| compound | space group | method | V/N [A^3/atom] | experiment |
|---|---|---|---|---|
| cubic Tl3VS4 | No. 217 | r²SCAN+rVV10 | 26.4 | volume = 26.41 Å³/atom (diffraction) |
| hexagonal MgAlSi | No. 189 | r2SCAN meta-GGA | 17.6 | - |